Calculated properties

TiO [P-62m], +4.5% biaxial strain in the (0001) plane, other dimensions held
functional: HSE12
DOS near EF (about ±0.2 eV): 0.071 states/eV per atom
strain energy per atom: 68.58 meV per atom
direction-averaged in-plane stress σip (positive for tension): 22.07 GPa

VPd3Au2 [Cmmm], on the lattice of TiPd3Au2
functional: PBEsol
DOS near EF (about ±0.2 eV): 0.921 states/eV per atom
spin polarization near EF: 44.32 %
largest on-site spin moment: 1.330 Bohr magnetons

CuAl2-type Ta₂Ni, -1% (100) biaxial strain
functional: r²SCAN+SOC
DOS near EF (about ±0.2 eV): 0.861 states/eV per atom
strain energy per atom: 3.616 meV per atom
direction-averaged in-plane stress σip (positive for tension): -3.829 GPa

NbZr₂ [P6/mmm, No. 191], with the lattice vectors of HfZr₂
functional: r²SCAN+SOC
DOS near EF (about ±0.2 eV): 1.314 states/eV per atom

CsKO2Cl [Cm]
functional: WC
DOS near EF (about ±0.2 eV): 1.801 states/eV per atom

Ca₂Pd₂Li [Immm, No. 71]
functional: r2SCAN
DOS near EF (about ±0.2 eV): 0.358 states/eV per atom
ħω_p (directional average): 5.032 eV
direction-averaged ρλ: 15.34 10⁻¹⁶ Ω m²

VCuZn₆ [P4/mmm, No. 123]
functional: PBEsol
DOS near EF (about ±0.2 eV): 0.450 states/eV per atom
isotropic shear modulus μ (Hill approximation): 47.13 GPa
modulus of elasticity (Hill average): 125.4 GPa
elastic tensor component C11: 198.0 GPa
elastic tensor component C12: 61.97 GPa
elastic tensor component C13: 112.0 GPa

NbCoPtSi₂ [I4̄m2, No. 119]
functional: HSE12
remark: doubtful: the cells may be in different spin or electronic states, so their differences needn't come from the stated change
DOS near EF (about ±0.2 eV): 0.156 states/eV per atom

SrAgAl₆ [P4/mmm, No. 123]
functional: PBEsol
DOS near EF (about ±0.2 eV): 0.273 states/eV per atom
isotropic shear modulus μ (Hill approximation): 34.27 GPa
modulus of elasticity (Hill average): 87.86 GPa
elastic tensor component C11: 111.4 GPa
elastic tensor component C12: 22.52 GPa
elastic tensor component C13: 59.16 GPa

Fe₅SiAs [P4/mmm, No. 123], -3% (001) biaxial strain
functional: PBEsol
DOS near EF (about ±0.2 eV): 1.055 states/eV per atom
spin polarization near EF: -70.37 %
largest on-site spin moment: 2.056 Bohr magnetons
strain energy per atom: 2.685 meV per atom
direction-averaged in-plane stress σip (positive for tension): -0.693 GPa

ScSbSe [P4/nmm]
functional: SOGGA
DOS near EF (about ±0.2 eV): 0.377 states/eV per atom
isotropic shear modulus μ (Hill approximation): 41.29 GPa
modulus of elasticity (Hill average): 102.0 GPa
elastic tensor component C11: 132.3 GPa
elastic tensor component C12: 59.94 GPa
elastic tensor component C13: 21.48 GPa

ordered VZr₀.₅Ti₀.₅N₂ [Cmmm, No. 65]
functional: vdW-DF-C09
remark: not the ground state; doubtful
DOS near EF (about ±0.2 eV): 0.682 states/eV per atom

ZrAu [Cmcm, No. 63], with the lattice vectors of ZrRh
functional: PBEsol
DOS near EF (about ±0.2 eV): 0.951 states/eV per atom
Fermi velocity averaged over the Fermi surface: 2.708 10⁵ m/s
ħω_p (directional average): 3.894 eV
direction-averaged ρλ: 11.32 10⁻¹⁶ Ω m²

rhombohedral lanthanum orthoferrite, ε_[0001] = -3%, uniaxial
functional: LDA
DOS near EF (about ±0.2 eV): 0.493 states/eV per atom
spin polarization near EF: -48.73 %
largest on-site spin moment: 3.427 Bohr magnetons
experiment: unstrained LaFeO3 (Pnma): ordered moment = 4 μB (for Fe, 290 K, neutron powder diffraction)

Co₃PdC [Pm3̄m, No. 221]
functional: HSE06
DOS near EF (about ±0.2 eV): 0.342 states/eV per atom
spin polarization near EF: -44.19 %
largest on-site spin moment: 2.107 Bohr magnetons

LaLuSbTe [R3m, No. 160]
functional: r2SCAN
DOS near EF (about ±0.2 eV): 0.409 states/eV per atom
Fermi velocity averaged over the Fermi surface: 6.322 10⁵ m/s
ħω_p (directional average): 4.081 eV
in-plane Drude plasma frequency: 4.003 eV
c-axis unscreened plasma energy: 4.233 eV
direction-averaged ρλ: 20.79 10⁻¹⁶ Ω m²

La3AlO [Pm-3m], +1.12% shear strain between [110] and [001]
functional: mBEEF
DOS near EF (about ±0.2 eV): 0.621 states/eV per atom
strain energy per atom: 0.301 meV per atom
τ_shear: 0.361 GPa

L12 Pt3In [Pm-3m]
functional: HISS
DOS near EF (about ±0.2 eV): 0.545 states/eV per atom
Fermi velocity averaged over the Fermi surface: 5.233 10⁵ m/s

ordered YSi₀.₇₅Ge₀.₂₅ [Cm, No. 8]
functional: HSE06
DOS near EF (about ±0.2 eV): 0.409 states/eV per atom

Al4NP2Sb [P3m1], on the lattice of Ga4NP2Sb
functional: r²SCAN+SOC
DOS near EF (about ±0.2 eV): 0.076 states/eV per atom

Ti₂Ge [P4/nmm, No. 129]
functional: HSE06
DOS near EF (about ±0.2 eV): 0.646 states/eV per atom

MgYCu₂ [Fm3̄m, No. 225], with the lattice vectors of MgScCu₂
functional: PBEsol
DOS near EF (about ±0.2 eV): 0.755 states/eV per atom
Fermi velocity averaged over the Fermi surface: 4.650 10⁵ m/s

Ti₃Ru₂CoAl₃ [P6̄2m, No. 189]
functional: HSE06
DOS near EF (about ±0.2 eV): 0.431 states/eV per atom

ordered Ti₀.₂₅Hf₀.₇₅B [Pmm2, No. 25]
functional: HSE06
DOS near EF (about ±0.2 eV): 0.356 states/eV per atom
isotropic shear modulus μ (Hill approximation): 185.7 GPa
modulus of elasticity (Hill average): 429.5 GPa
Hill-averaged Poisson ratio: 0.156
speed of sound (longitudinal, polycrystalline): 6.580 km/s
transverse wave speed cT in a polycrystalline solid: 4.200 km/s

TiTaWAl [F-43m]
functional: LDA
remark: doubtful: the average over energy may be far from the value at the Fermi level itself, and can even change the other way
DOS near EF (about ±0.2 eV): 0.349 states/eV per atom

BaNa2La [P4/mmm]
functional: BLYP
DOS near EF (about ±0.2 eV): 1.327 states/eV per atom

BaPdCdGa [R3m, No. 160], with the lattice vectors of BaPdInGa
functional: r2SCAN
DOS near EF (about ±0.2 eV): 0.562 states/eV per atom
Fermi velocity averaged over the Fermi surface: 5.260 10⁵ m/s

PtZn₃ [Pmm2, No. 25]
functional: HSE12s
DOS near EF (about ±0.2 eV): 0.245 states/eV per atom
Fermi velocity averaged over the Fermi surface: 11.30 10⁵ m/s
isotropic shear modulus μ (Hill approximation): 51.74 GPa
modulus of elasticity (Hill average): 136.8 GPa
Hill-averaged Poisson ratio: 0.322
speed of sound (longitudinal, polycrystalline): 4.192 km/s

Y2Pt3NiAl2 [P3m1]
functional: PBEsol
DOS near EF (about ±0.2 eV): 0.553 states/eV per atom
isotropic shear modulus μ (Hill approximation): 50.48 GPa
modulus of elasticity (Hill average): 133.9 GPa
elastic tensor component C11: 210.3 GPa
elastic tensor component C12: 116.9 GPa
elastic tensor component C13: 86.59 GPa

Hf₂VCN₂ [Cm, No. 8]
functional: BLYP
DOS near EF (about ±0.2 eV): 0.693 states/eV per atom

Pd₂CuIn [P4/mmm, No. 123], with the lattice vectors of Ag₂CuIn
functional: PBEsol
DOS near EF (about ±0.2 eV): 0.344 states/eV per atom

LaTiNiAs2 [I-4m2], on the lattice of SrTiNiAs2
functional: LDA
DOS near EF (about ±0.2 eV): 0.999 states/eV per atom